LiHF2 (lithium bifluoride) in R-3m by HSE06@PBE => calculated smallest direct gap 10.56 eV
Zn2SSe in P-4m2, +4.5% biaxial strain in the (001) plane by PBE0@PBE => calculated smallest direct gap 3.181 eV
In2AlP3 in I-4m2 by GW (G₀W₀@PBEsol) => calculated smallest direct gap 1.989 eV
wurtzite zinc oxide in P63mc, +0.75% uniaxial strain along [0001] by WC => calculated smallest direct gap 0.887 eV; vs experimental value: unstrained ZnO (wurtzite, P63mc): band gap 3.2 eV
zinc-blende aluminum phosphide, at 3 GPa by GW (G₀W₀@PBE) => calculated smallest direct gap 4.491 eV; vs experimental value: AlP (F-43m) at ambient pressure: smallest direct gap 3.6 eV (298 K)
InAlN2 in R-3m by LDA => calculated smallest direct gap 2.338 eV; vs experimental value: Al0.5In0.5N (alloy, wurtzite, P63mc): optical gap 2.56 eV (film, sputtered on sapphire, degenerate n-type 10^20-10^21 cm-3, Burstein-Moss shifted)
rock-salt CsCl in Fm-3m by GW (G₀W₀@PBE) => calculated smallest direct gap 7.638 eV; vs experimental value: CsCl (Pm-3m): band gap 8.1 eV
zinc-blende AlAs in F-43m, +1% uniaxial strain along [111], other dimensions held by PBEsol+D3(BJ)+SOC => calculated smallest direct gap 1.716 eV; vs experimental value: unstrained AlAs (F-43m): smallest direct gap 3.01 eV (300 K)
rock-salt rubidium iodide in Fm-3m by GW (G₀W₀@PBE) => calculated smallest direct gap 5.962 eV; vs experimental value: band gap 6.24 eV (from Wannier series limit, n=1 and 2 lines, optical exciton series)
LiBPbO4 in I-4 by HSE06@PBE => calculated smallest direct gap 3.123 eV
tetragonal rutile tin dioxide by GW (G₀W₀@PBE) => calculated smallest direct gap 2.277 eV; vs experimental value: band gap 3.6 eV (tetragonal)
rock-salt BaSe in Fm-3m by GLLB-SC => calculated smallest direct gap 4.255 eV; vs experimental value: smallest direct gap 3.66 eV (NaCl structure, 2 K, at X)
c-boron phosphide, +0.8% uniaxial strain along [001] by LDA => calculated smallest direct gap 3.371 eV; vs experimental value: BP (F-43m): smallest direct gap 4.25 eV (film, photo- and electroreflectance)
AlBPSb in P3m1 by WC => calculated smallest direct gap 1.112 eV
half-Heusler ScPdSb in F-43m, at 6 GPa by optB88-vdW => calculated smallest direct gap 1.226 eV
zinc-blende indium arsenide in F-43m, at 1.5 GPa by SCAN (remark: doubtful: the gap is so narrow that the bands may be crossed or inverted) => calculated smallest direct gap 0.054 eV; vs experimental value: InAs (sphalerite, F-43m) at ambient pressure: band gap 0.36 eV (at Γ)